DFT results

C10H8N2S2 in No. 14, at 1.5 GPa
functional: HSE06+D3
volume per atom: 9.9 A^3/atom
measured: C10H8N2S2 (P21/c) at ambient pressure: volume = 10.94 Å³/atom (153 K, diffraction)

Cs4CdZnSn2 in C2/m
functional: SG4
incompressibility: 12 GPa

TaMo2TiSe8 in No. 187, lattice fixed to that of TiMo2TaS8
functional: DFT-HSE06
electronic DOS in a window of about ±0.4 eV centered on the Fermi energy: 0.200 states/eV per atom

C3H7NO2 in No. 2, at 2 GPa
functional: r²SCAN+D3(BJ)
remark: doubtful: two programs disagree under rVV10
hole effective mass m_h* harmonically averaged over directions: 3.638 mₑ